{"formula": "tetragonal BaO2", "sg": "I4/mmm", "measured": "a = 3.79 Å (C11)", "xc": "revPBE", "a-axis lattice constant [Å]": 3.866, "c-axis lattice parameter [Å]": 7.070}
{"formula": "chalcopyrite CdSiAs2", "measured": "a = 5.884, c = 10.882 Å (chalcopyrite, 298 K)", "xc": "r2SCAN+rVV10", "a-axis lattice constant [Å]": 5.897, "c-axis lattice parameter [Å]": 10.887}
{"formula": "LiIn", "sg": "Fd-3m", "measured": "a = 6.8 Å (B32)", "xc": "RPBE", "a-axis lattice constant [Å]": 7.000}
{"formula": "K2EuGeSe5", "sg": "P21/c", "xc": "optB86b-vdW", "a-axis lattice constant [Å]": 11.813, "length of lattice vector b [Å]": 9.904, "c-axis lattice parameter [Å]": 8.763, "β angle [deg]": 89.74}
{"formula": "USi2", "sg": "I41/amd", "measured": "a = 3.98 Å (X-ray diffraction)", "xc": "HSEsol", "a-axis lattice constant [Å]": 3.895, "c-axis lattice parameter [Å]": 14.537}
{"formula": "LuNiC2", "sg": "Amm2", "measured": "a = 3.451, b = 4.479, c = 5.986 Å (single crystal, 298 K, single-crystal XRD, on the paper's own axes)", "xc": "RPBE", "a-axis lattice constant [Å]": 3.519, "length of lattice vector b [Å]": 4.520, "c-axis lattice parameter [Å]": 6.002}
{"formula": "Pd2ZrIn", "sg": "Fm-3m", "measured": "a = 6.569 Å (polycrystal, 295 K, powder X-ray diffraction)", "xc": "SCAN", "a-axis lattice constant [Å]": 6.558}
{"formula": "rhombohedral Sb", "sg": "R-3m", "measured": "a = 4.31, c = 11.25 Å (rhombohedral)", "xc": "OFR2", "a-axis lattice constant [Å]": 4.318, "c-axis lattice parameter [Å]": 11.189}
{"formula": "YbB6", "sg": "Pm-3m", "measured": "a = 4.147 Å (single crystal, nominal composition, not analysed)", "xc": "revTPSS", "a-axis lattice constant [Å]": 4.094}
{"formula": "Lu5In3", "sg": "P63/mcm", "xc": "rev-vdW-DF2", "a-axis lattice constant [Å]": 8.804, "c-axis lattice parameter [Å]": 6.306}
{"formula": "delta′-LiAl3", "measured": "a = 4.01 Å (δ' (L12))", "xc": "PBE+D3", "a-axis lattice constant [Å]": 3.963}
{"formula": "CrC6O6", "sg": "Pnma", "measured": "a = 11.474, b = 10.894, c = 6.189 Å (11 K, diffraction, on the paper's own axes)", "xc": "PBEsol", "a-axis lattice constant [Å]": 12.489, "length of lattice vector b [Å]": 11.496, "c-axis lattice parameter [Å]": 6.642}
{"formula": "monoclinic HfO2", "sg": "P21/c", "measured": "a = 5.116, b = 5.172, c = 5.295 Å (on the paper's own axes)", "xc": "rev-vdW-DF2", "a-axis lattice constant [Å]": 5.120, "length of lattice vector b [Å]": 5.198, "c-axis lattice parameter [Å]": 5.298, "β angle [deg]": 99.52}
{"formula": "Ni2P", "sg": "P-62m", "measured": "a = 5.869 Å (Fe2P type, annealed at 850 C, XRD)", "xc": "PBEsol", "a-axis lattice constant [Å]": 5.806, "c-axis lattice parameter [Å]": 3.320}
{"formula": "inverse spinel CoFe2O4", "sg": "Imma", "xc": "B3LYP", "a-axis lattice constant [Å]": 5.976, "length of lattice vector b [Å]": 5.943, "c-axis lattice parameter [Å]": 8.470}
{"formula": "MgCr2O4", "sg": "Cmcm", "measured": "a = 2.851, b = 9.489, c = 9.679 Å (powder, X-ray diffraction, on the paper's own axes)", "xc": "r2SCAN+rVV10", "a-axis lattice constant [Å]": 2.834, "length of lattice vector b [Å]": 9.464, "c-axis lattice parameter [Å]": 9.647}